First-principles data

[SOGGA11-X] Zn2GeSi2O8 [C2/m], neutral oxygen-site vacancy (V_O) (next to 3 Si and 1 Zn), 39 atoms per supercell: theoretical maximum bandgap in the neighbourhood of the Fermi energy = 5.120 eV, theoretical HOMO-LUMO gap = 5.120 eV
[HSE] GeS2 [Fdd2]: theoretical maximum bandgap in the neighbourhood of the Fermi energy = 3.535 eV, theoretical HOMO-LUMO gap = 3.535 eV [experimental value: GeS2 (amorphous, glass): optical gap 3.2 eV (approximate)]
[HSE] double perovskite Sr2AlTaO6: theoretical maximum bandgap in the neighbourhood of the Fermi energy = 5.194 eV, theoretical HOMO-LUMO gap = 5.194 eV
[HSE] rhombohedral BiFeO3 [R3c], substitutional hafnium impurity at the bismuth site (Hf_Bi), 1 out of 6: theoretical maximum bandgap in the neighbourhood of the Fermi energy = 1.489 eV, theoretical HOMO-LUMO gap = 1.131 eV, total spin magnetic moment of the cell = 1 Bohr magnetons, largest on-site spin moment = 4.076 Bohr magnetons
[DD-RSH-CAM] wurtzite ZnSe: theoretical maximum bandgap in the neighbourhood of the Fermi energy = 3.112 eV, theoretical HOMO-LUMO gap = 3.112 eV [experimental value: band gap 2.8 eV (wurtzite, 300 K, direct)]
[B3PW91] Na2Ga2GeS6 [Fdd2], neutral sodium self-interstitial (Na_i), 44 atoms per supercell: theoretical maximum bandgap in the neighbourhood of the Fermi energy = 2.451 eV, theoretical HOMO-LUMO gap = 1.392 eV, total spin magnetic moment of the cell = 1 Bohr magnetons, largest on-site spin moment = 0.196 Bohr magnetons [experimental value: undoped Na2Ga2GeS6 (orthorhombic, Fdd2): band gap 3.29 eV]
[DD-PBE0] X1-La2SiO5, substitutional yttrium impurity at the lanthanum site (Y_La) (8-fold site), 1 out of 8: theoretical maximum bandgap in the neighbourhood of the Fermi energy = 7.192 eV, theoretical HOMO-LUMO gap = 7.192 eV [experimental value: La2SiO5 (P21/c): optical gap 4.94 eV (undoped, indirect Tauc plot, diffuse reflectance)]
[SCAN+rVV10] Ca4SeTe3 [Cmmm], substitutional sulfur impurity at the selenium site (S_Se), 1 out of 4: theoretical maximum bandgap in the neighbourhood of the Fermi energy = 1.874 eV, theoretical HOMO-LUMO gap = 1.874 eV
[vdW-DF] AgNCO [Cmcm], substitutional zinc impurity at the silver site (Zn_Ag), 25% Zn doping: theoretical maximum bandgap in the neighbourhood of the Fermi energy = 1.097 eV, theoretical HOMO-LUMO gap = 0.000 eV [experimental value: undoped AgNCO (Cmcm): optical gap 4.0 eV (optical)]
[HLE17] BaMgAsF [P4/nmm], substitutional germanium impurity at the arsenic site (Ge_As), 1 out of 8: theoretical maximum bandgap in the neighbourhood of the Fermi energy = 1.649 eV, theoretical HOMO-LUMO gap = 0.000 eV
[HSE06+D3(BJ)] HfPt4S4Se6 [C2/m], neutral selenium-site vacancy (V_Se) (site 3 of 3), 30 atoms per supercell: theoretical maximum bandgap in the neighbourhood of the Fermi energy = 0.347 eV, theoretical HOMO-LUMO gap = 0.347 eV
[HSEsol] yttrium indium titanium sulfide Y3In3TiS8 [R-3m], substitutional selenium impurity at the sulfur site (Se_S) (5-fold site), 1 out of 16: theoretical maximum bandgap in the neighbourhood of the Fermi energy = 0.467 eV, theoretical HOMO-LUMO gap = 0.467 eV